Calculated properties

| compound | space group | measured | theory | remark | result |
|---|---|---|---|---|---|
| Ba3GaO5 | I4/mcm | - | r2SCAN | - | largest local moment 0.50 μB; magnetization 0.08 T; magnitude of the spin polarization at the Fermi level 100 %; E(lowest non-FM order) − E(FM) 24 meV per magnetic atom |
| YNi3Ge2 | C2/m | - | r2SCAN | the magnetic order is undecided | largest local moment 0.30 μB; magnetization 0.05 T; magnitude of the spin polarization at the Fermi level 1 %; E(lowest non-FM order) − E(FM) 1 meV per magnetic atom |
| barium manganese zirconium oxide Ba16MnZr7O32 | P4/mmm, tetragonal | - | r²SCAN0 | the magnetic order is undecided | largest local moment 2.74 μB; magnetization 0.04 T |
| lanthanum molybdenum oxide La2Mo2O7 | Pnnm, orthorhombic | - | r²SCAN+U | - | largest local moment 0.85 μB; magnetization 0.00 T; E(lowest non-FM order) − E(FM) -181 meV per magnetic atom |
| manganese molybdenum telluride MnMo2Te4 | C2/m, monoclinic | - | r²SCAN+rVV10 | - | largest local moment 4.27 μB; magnetization 0.00 T; E(lowest non-FM order) − E(FM) -58 meV per magnetic atom |
| V2Mn3Al intermetallic | Cmmm, orthorhombic | - | r2SCAN | - | largest local moment 3.12 μB; magnetization 0.57 T; magnitude of the spin polarization at the Fermi level 73 % |
| Co2SbO6 | P-31m, trigonal | - | r²SCAN+rVV10 | - | largest local moment 0.30 μB; magnetization 0.14 T; magnitude of the spin polarization at the Fermi level 100 %; E(lowest non-FM order) − E(FM) 10 meV per magnetic atom |
| chromium tin sulfide CrSnS3 | R-3, rhombohedral | - | r²SCAN+rVV10 | the magnetic order is undecided | largest local moment 2.75 μB; magnetization 0.00 T; E(lowest non-FM order) − E(FM) 0.0 meV per magnetic atom |
| Cr15Ca16TeO48 | P-1, triclinic | - | r²SCAN+U | the magnetic order is undecided | largest local moment 2.10 μB; magnetization 0.33 T; E(lowest non-FM order) − E(FM) -6 meV per magnetic atom |
| manganese tin carbide Mn3SnC | Pm-3m, cubic | ordered moment 2.4 μB (cubic antiperovskite, powder, for Mn, neutron diffraction), saturation moment per atom 0.42 μB (perovskite, ferromagnetic, per Mn atom) | r2SCAN | - | largest local moment 3.07 μB; magnetization 0.00 T; magnitude of the spin polarization at the Fermi level 0.00 %; E(lowest non-FM order) − E(FM) -84 meV per magnetic atom |
| FeTe8S7O32 | P1 | - | r2SCAN | the magnetic order is undecided | largest local moment 2.98 μB; magnetization 0.06 T; E(lowest non-FM order) − E(FM) 0.0 meV per magnetic atom |
| zinc manganese oxide ZnMn3O7 | R-3, rhombohedral | - | r2SCAN | the magnetic order is undecided | largest local moment 2.50 μB; magnetization 0.90 T; E(lowest non-FM order) − E(FM) 0.0 meV per magnetic atom |
| gallium titanium ruthenium fluoride Ga7Ti8RuF48 | P-1, triclinic | - | HSE06 | - | largest local moment 0.72 μB; magnetization 0.09 T |
| copper aluminum chromium sulfide CuAlCr4S8 | F-43m, cubic | ordered moment 2.2 μB (for Cr, 2 K, powder neutron diffraction) | r2SCAN | - | largest local moment 2.74 μB; magnetization 0.00 T; E(lowest non-FM order) − E(FM) -3 meV per magnetic atom |
| indium vanadium tungsten oxide In7V8WO32 | C2/m, monoclinic | - | r2SCAN | the magnetic order is undecided | largest local moment 0.87 μB; magnetization 0.05 T |
| iron cobalt germanide Fe2Co3Ge | P-3m1, trigonal | - | r2SCAN | - | largest local moment 3.16 μB; magnetization 1.83 T; magnitude of the spin polarization at the Fermi level 40 %; E(lowest non-FM order) − E(FM) 106 meV per magnetic atom |
| Mn8Y7SbTe8O48 | P-1, triclinic | - | HSE06 | the magnetic order is undecided | largest local moment 3.33 μB; magnetization 0.00 T; E(lowest non-FM order) − E(FM) -2 meV per magnetic atom |
| MnCo2Ga4 intermetallic | Immm, orthorhombic | - | r2SCAN | - | largest local moment 2.81 μB; magnetization 0.00 T; magnitude of the spin polarization at the Fermi level 0.00 % |
| aluminum vanadium telluride AlV4Te8 | F-43m, cubic | - | r²SCAN+rVV10 | - | largest local moment 1.93 μB; magnetization 0.24 T; E(lowest non-FM order) − E(FM) 9 meV per magnetic atom |
| α-PbO2-type manganous fluoride | - | MnF2 (rutile, P42/mnm): ordered moment 5 μB (for Mn) | r²SCAN+U | - | largest local moment 4.23 μB; magnetization 0.00 T; E(lowest non-FM order) − E(FM) -18 meV per magnetic atom |
| MnZr23N12 | Pmm2 | - | r2SCAN | - | largest local moment 3.46 μB; magnetization 0.00 T; magnitude of the spin polarization at the Fermi level 0.00 % |
| CoNi2 intermetallic | Immm, orthorhombic | - | r2SCAN | - | largest local moment 2.03 μB; magnetization 1.21 T; magnitude of the spin polarization at the Fermi level 64 %; E(lowest non-FM order) − E(FM) 91 meV per magnetic atom |
| platinum molybdenum selenide Pt15MoSe16 | Fmm2, orthorhombic | - | r2SCAN | the magnetic order is undecided | largest local moment 2.46 μB; magnetization 0.00 T; E(lowest non-FM order) − E(FM) -2 meV per magnetic atom |
| cadmium beryllium niobium telluride Cd31Be8NbTe40 | P1, triclinic | - | r²SCAN+rVV10 | the magnetic order is undecided | largest local moment 1.83 μB; magnetization 0.01 T; E(lowest non-FM order) − E(FM) 0.0 meV per magnetic atom |